At the HSE06 level, PtPdGe2Si2 in #166 shows a calculated VBM–CBM gap of 0.00 eV. According to HSE06, Hg3S2Te in #8 has a calculated VBM–CBM gap of 0.00 eV. At the r2SCAN level, SrYAgSe3 in #63 shows a calculated VBM–CBM gap of 1.78 eV. According to DD-RSH-CAM, beta-beryllium monoxide ((100) biaxial strain, ε = +2%) has a calculated VBM–CBM gap of 11.10 eV. Measurements on unstrained BeO (wurtzite, P63mc) find a band gap of 10.6 eV. According to WC, Rh7Sn3 in #12 (-1.5% uniaxial deformation along [010]) has a calculated VBM–CBM gap of 0.00 eV. At the PBEsol level, LaY2Co2B2O3 in #139 ((001) biaxial strain, ε = +1%) shows a calculated VBM–CBM gap of 0.00 eV. At the r²SCANh level, MnS in P42/mnm shows a calculated VBM–CBM gap of 3.02 eV. At the HSE06 level, PdAuCu3 in #15 (+3% [010]/[100] shear strain) shows a calculated VBM–CBM gap of 0.00 eV.